[PBEsol] rock-salt VH [Fm-3m] (remark: without LO-TO splitting): top zone-centre optical mode = 1046 cm⁻¹
[PET-OMAD-S (machine-learned potential)] 2H-SiGe, +2.4% uniaxial strain along [11-20], other dimensions held (remark: without LO-TO splitting): top zone-centre optical mode = 390 cm⁻¹ [experiment: Si0.5Ge0.5 (diamond-type random alloy, Fd-3m): highest zone-centre phonon = 490 cm⁻¹ (film, 300 K, Raman scattering)]